Task: estimate the PET-OMAD-S (machine-learned potential) result for SrYAgSe₃ (No. 63) (remark: without LO-TO splitting).
Answer: top zone-centre optical mode 192 cm⁻¹

Task: estimate the r²SCAN result for HfNiP (No. 187) (-1.2% biaxial strain parallel to (0001)) (remark: without LO-TO splitting).
Answer: top zone-centre optical mode 468 cm⁻¹

Task: estimate the GGA-PBEsol result for CsNa2LaCl6 (R3) (remark: without LO-TO splitting).
Answer: top zone-centre optical mode 246 cm⁻¹

Task: estimate the GGA-PBEsol result for β-cristobalite SiO2 (I-42d) (+1.2% shear strain between [110] and [001]) (remark: without LO-TO splitting).
Answer: top zone-centre optical mode 1110 cm⁻¹
In the lab, unstrained SiO2 (P42/mnm) shows a highest zone-centre phonon of 966.2 cm⁻¹ (Raman).